Formula, Space group, System, Functional, Cell volume per atom [Å^3/atom], lab value
Li2C6H4O8S2·4H2O, P-1, -, r2SCAN+rVV10, 8.8, "volume = 9.38 Å³/atom (295 K, diffraction)"
zirconium titanium germanide (Zr2Ti3Ge4), P2_1/c, -, r2SCAN, 17.1, -
hafnium cobalt silicide (Hf3Co4Si4), Immm, -, r2SCAN, 13.7, -
PrCoSi, P4/nmm, -, r2SCAN, 19.5, -
Nb2FeCo3 intermetallic, P6_3/mmc, -, r2SCAN, 13.1, -
half-Heusler LiMgP, F-43m, -, r2SCAN+rVV10, 17.8, -
yttrium nickel carbide (Y4Ni3C5), C2/m, -, r2SCAN, 14.6, -
copper magnesium iron oxide (Cu3MgFe2O8), R-3m, -, r2SCAN+U, 10.2, -
CrAl3 intermetallic, I4/mmm, no spin, r2SCAN, 13.9, -
Pb3V2O8, R-3m, -, r2SCAN+rVV10, 14.3, volume = 16.27 Å³/atom (diffraction)
rubidium hexafluoroantimonate, R-3, -, r2SCAN, 16.1, -
barium ruthenium oxide (Ba3Ru2O9), R-3c, -, r2SCAN, 14.4, -
hafnium titanium nitride (Hf2TiN3), I4/mmm, -, r2SCAN, 11.0, -
SrH2Cl4, Fddd, -, r2SCAN+rVV10, 22.0, -
CoZnGa, P4/nmm, -, r2SCAN, 12.7, -
iron monoxide, C2/m, -, HSE06, 10.2, "FeO (R-3m): volume = 10.04 Å³/atom (12 K, diffraction)"